YCr6Ge6 (P6/mmm): calculated and measured properties

Lattice constant c: calculated: PBE 8.317 Å; r2SCAN 8.26 Å; PBEsol 8.223 Å | experiment: 8.279 Å (HfFe6Ge6-type, powder X-ray diffraction)
Band gap: calculated: revTPSS 0.00 eV; PBEsol 0.00 eV; HSE06 0.00 eV; r2SCAN 0.00 eV; PBE 0.00 eV | experiment: 0 eV (a metal, no gap)
Lattice constant a: calculated: PBEsol 5.039 Å; r2SCAN 5.072 Å; PBE 5.107 Å | experiment: 5.169 Å (HfFe6Ge6-type, powder X-ray diffraction)